We ran PBEsol on La2 O1 Sn1 (space group P4/nmm) and found that its volume is 25.6 Å³/atom.
We ran PET-MAD-S 1.6 (machine-learned potential) on Al2 C2 Cr3 Nb1 (space group P3m1) (-1% biaxial strain in the (0001) plane) and found that its volume is 11.8 Å³/atom.
We ran PBEsol on Bi4 S2 Se1 Te3 (space group Imm2) and found that its volume is 29.6 Å³/atom.
We ran PBEsol on Cu2 S2 Se2 Si1 Zn1 (space group Fmm2) (at 4 GPa) and found that its volume is 18.4 Å³/atom.
We ran rMS-RPBEl on InAl3As2P2 (space group P3m1) and found that its volume is 23.5 Å³/atom.
We ran r2SCAN on Fe6 Si1 (space group R-3m) (no spin) and found that its volume is 10.3 Å³/atom.
We ran PBEsol on Bi3 Ga4 In1 P2 (space group Imm2) and found that its volume is 27.3 Å³/atom.
We ran PBEsol on Ge1 Na6 O8 S1 (space group I41/amd) and found that its volume is 14.8 Å³/atom.
When Ti5Ru7 (space group P-3m1) is calculated with SevenNet-l3i5 (machine-learned potential), the volume is 15.5 Å³/atom.
We ran r2SCAN on alpha-Ti (space group P63/mmc) (-0.5% biaxial strain in the (11-20) plane) and found that its volume is 17.2 Å³/atom. Experimentally, unstrained Ti (P63/mmc) has a volume of 17.66 Å³/atom (diffraction).
When Ba1 Co1 O8 S2 (space group R-3) is calculated with PBEsol, the volume is 12.4 Å³/atom.
When CaRhCl6 (space group R-3) is calculated with r2SCAN, the volume is 23.8 Å³/atom.